Simulation summary

crystal & space group & system & expt. & method & atomic volume [Å^3/atom] \\
\hline
NaCl-type magnesium selenide & - & - & - & DFT (LDA) & 19.7 \\
ordered Ta$_{0.25}$Nb$_{0.75}$As$_{0.5}$P$_{0.5}$ & Cm & - & - & DFT-PBEsol & 16.3 \\
Si2CGe & P-4m2 & at 2.5 GPa & - & GFN1-xTB (tight binding) & 16.0 \\
BaSrAg4Ge2Si2 & Amm2 & +4.5% biaxial strain in the (001) plane & - & DFT-PBEsol & 21.9 \\
HfWTi2C4 & Pmmm & - & - & DFT-PBEsol & 10.5 \\
4H-stannic sulfide & P6$_3$mc & at 6 GPa & - & PET-OMAD-S+D3(BJ) (machine-learned potential) & 19.1 \\
PtRh$_3$ & Pm$\bar{3}$m & - & - & DFT-PBEsol & 13.9 \\
MgAl2O4 & Cmcm & - & MgAl2O4 (Fd-3m): volume = 9.87 Å³/atom (diffraction) & SG4 & 8.5 \\
Sr$_8$RuIr$_3$ & Pm$\bar{3}$m & -1% uniaxial strain along [111] & - & HISS & 31.6 \\
CdCu$_2$O$_3$ & Pmmn & - & - & BEEF-vdW & 12.8 \\
vacancy-ordered double perovskite Rb2SnCl6 & Fm-3m & -1% uniaxial strain along [001] & unstrained Rb2SnCl6 (Fm-3m): volume = 28.94 Å³/atom (diffraction) & r2SCAN+D3(BJ) & 28.2 \\
TaCo$_2$As$_2$ & P$\bar{3}$m1 & - & - & DFT-r2SCAN & 14.7 \\
Nb$_5$Hf & C2/m & -1.5% uniaxial strain along [100] & - & HSE12s+SOC & 18.6 \\
VTi$_3$C$_4$ & Cmmm & - & - & DFT-r2SCAN & 9.8 \\
Hf$_2$WPd & Cmmm & - & - & DFT-r2SCAN & 18.2 \\
Ba$_2$ZnO$_2$Br$_2$ & C2/m & - & - & MACE-MPA-0 (machine-learned potential) & 26.1 \\
Zr$_2$Rh$_3$Si & R$\bar{3}$m & - & - & PET-OMat-S (machine-learned potential) & 16.1 \\
fluorite-type radium difluoride & - & - & volume = 21.52 Å³/atom (diffraction) & r2SCAN0 & 21.5 \\
Zn$_2$ScNO$_2$ & Cmc2$_1$ & - & - & r2SCAN+rVV10 & 12.2 \\
diantimony trioxide (Sb$_2$O$_3$) & P2$_1$/c & -1.2% biaxial strain in the (010) plane & unstrained Sb2O3 (Fd-3m): volume = 17.10 Å³/atom (diffraction) & HSE06+D3(BJ) & 16.3 \\
BaTlSCl & R3m & - & - & DFT (LDA) & 31.1 \\
beta-HfNBr & R-3m & - & HfNBr (Pmmn): volume = 21.12 Å³/atom (diffraction) & MACE-MPA-0+D3(BJ) (machine-learned potential) & 18.7 \\
TiNbSi$_4$ & F222 & - & - & r2SCAN+SOC & 14.3 \\
W2CoCu & Pmm2 & - & - & r2SCAN+rVV10 & 13.1 \\